Simulation summary

Task: estimate the r2SCAN meta-GGA result for F3 H1 Mg2 (space group Amm2).
Answer: effective mass of electrons 0.64 m₀

Q: What does HSE06 hybrid DFT give for Mg1 Mo1 Nb1 O6 (space group P42nm)?
A: The calculated minimum direct band gap is 1.91 eV.

Task: estimate the r²SCAN+rVV10 result for r-BN (space group R3m).
Answer: hydrostatic pressure coefficient of the energy gap -66.2 meV/GPa, calculated change in band gap per unit volumetric strain 2.36 eV, calculated change in the smallest direct energy gap per unit volumetric strain -0.40 eV and bulk modulus B 35.6 GPa
When it is measured, the bulk modulus is 33.4 GPa (rhombohedral, energy-dispersive XRD). When BN (P63/mmc) is measured, the pressure slope of the gap is -36 meV/GPa (for the indirect gap, from the optical absorption edge).

Task: estimate the r2SCAN meta-GGA result for Cs3 F9 In2 (space group P-3m1).
Answer: electron eff. mass (ab plane) 0.52 m₀ and conduction-band effective mass along c 1.1 m₀

Task: estimate the r2SCAN meta-GGA result for Re2Al (space group I4/mmm).
Answer: zz component of the Re electric-field-gradient tensor in its principal axis system 5.29 ×10²¹ V/m², Re-site field-gradient asymmetry parameter 0.00, unsigned quadrupole coupling constant (QCC) of Re 248 MHz, frequency of the uppermost Re NQR line 74.5 MHz, zz component of the Al electric-field-gradient tensor in its principal axis system -0.26 ×10²¹ V/m² and Al-site field-gradient asymmetry parameter 0.00

Q: What does r2SCAN meta-GGA give for Al1 Ba8 Sn2 (space group C2/m)?
A: The density of states at the Fermi level is 0.29 per eV per atom.

Task: estimate the HSE06 hybrid DFT result for Fe2 O18 Se6 Sr3 (space group R-3c).
Answer: largest absolute integrated magnetization in any Fe atomic sphere 4.09 μB

Q: What does r2SCAN meta-GGA give for Bi1 La2 Pt4 Sn3 (space group P-4m2)?
A: The N_6p(EF) of Bi in states/(eV·Bi atom) is 0.27.

Q: What does r²SCAN+rVV10 give for In1 Sb2 Se1 (space group P21/m)?
A: The imaginary dielectric function ε2 (interband only) at 0.5 eV is 18, the imaginary dielectric function ε2 (interband only) at 0.75 eV is 24, the imaginary dielectric function ε2 (interband only) at 1 eV is 16, the imaginary dielectric function ε2 (interband only) at 1.25 eV is 16, the imaginary dielectric function ε2 (interband only) at 1.5 eV is 26 and the imaginary dielectric function ε2 (interband only) at 2 eV is 24.

Q: What does r2SCAN meta-GGA give for Ge3 Mg4 Sn1 Sr2 (space group P-4m2)?
A: The real part of the dielectric function at 633 nm is 14 and the imaginary part of the dielectric function at 633 nm is 11.

Task: estimate the r²SCAN+rVV10 result for Br5 Hg2 Pa1 (space group I4/mmm).
Answer: magnitude of ms(Pa) with SOC 0.29 μB

Task: estimate the r2SCAN meta-GGA result for Ag6 Mg1 Sr12 (space group Im-3) (remark: metallic, and in good metals electrons carry most of the heat).
Answer: B/G ratio 2.23, vl 2.80 km/s, speed of sound (transverse waves) 1.48 km/s, Debye velocity 1.66 km/s, Debye temp. 146 K and κL,min 0.28 W m-1 K-1

Q: What does r2SCAN meta-GGA give for Cu1 In2 Rh3 (space group P4/mmm)?
A: The real part of the dielectric function at 633 nm is -1.5 and the imaginary part of the dielectric function at 633 nm is 21.

Q: What does r²SCAN+rVV10 shifted to the HSE06 gap give for Sb1 Se3 Y1 (space group R-3)?
A: The calculated absorption edge offset above Eg is 0.37 eV, the direct optical absorption onset E_onset at 10 μm⁻¹ is 2.28 eV, the optical absorption coefficient for vertical transitions at a wavelength of 589 nm is 2.8 per μm and the maximum theoretical PV efficiency for a 0.5-micrometer-thick absorber (direct absorption only) is 19.2 %.

Task: estimate the r²SCAN+U result for CoSb3(PO4)6 (space group P1).
Answer: Co atomic magnetic moment μ(Co) 3.14 μB

Task: estimate the r²SCAN+U result for Nb1 Ni1 O4 (space group C2/m).
Answer: magnetization 0.16 T and spin polarization of the density of states at the Fermi level 100 %

Q: What does r2SCAN meta-GGA give for Ca2 Pt1 Ru1 Sn4 (space group Amm2)?
A: The Sn 5p orbital occupancy per atom is 2.9 and the band center ε_5p − EF of occupied Sn states is -3.16 eV.

Task: estimate the r²SCAN+rVV10 result for C12H16Cl5N2Sb (space group P-1).
Answer: Sb 5p orbital occupancy per atom 1.6, mean energy of the filled antimony 5p states measured from the valence band edge -3.80 eV, C 2p orbital occupancy per atom 2.7, mean energy of the filled carbon 2p states measured from the valence band edge -5.49 eV, Cl 3p orbital occupancy per atom 5.5 and mean energy of the filled chlorine 3p states measured from the valence band edge -2.13 eV

Task: estimate the r2SCAN meta-GGA result for As2 Pd1 Rh1 Sr1 (space group I-4m2).
Answer: Pd–As nearest-neighbor distance 2.50 Å, Rh–As nearest-neighbor distance 2.50 Å and Sr–As nearest-neighbor distance 3.36 Å

Q: What does r2SCAN meta-GGA give for Ga4 La1 Pd1 (space group Cmcm)?
A: The unsigned quadrupole coupling constant (QCC) of Pd is 21.7 MHz and the frequency of the uppermost Pd NQR line is 5.84 MHz.

Q: What does r²SCAN+rVV10 give for As1 Bi1 Ga1 Sr2 (space group P21/m)?
A: The optical reflectivity R at 450 nm is 36 %, the optical reflectivity R at 550 nm is 32 %, the optical reflectivity R at 633 nm is 30 % and the optical reflectivity R at 650 nm is 31 %.

Q: What does r2SCAN meta-GGA give for Ca1 In6 Pd4 (space group I-42m)?
A: The mean atomic volume is 22.1 Å3/atom.

Task: estimate the r2SCAN meta-GGA result for As3 Bi1 Cu4 Sr2 (space group P-4m2).
Answer: optical reflectivity R at 450 nm 42 %, optical reflectivity R at 550 nm 37 %, optical reflectivity R at 633 nm 29 % and optical reflectivity R at 650 nm 30 %

Q: What does r²SCAN+U give for Tl2Mn3F8 (space group C2/m)?
A: The E_above_hull is 56 meV/atom, the crystallographic density Dx is 5.24 g/cm³ and the formation energy with SOC is -2.580 eV atom⁻¹.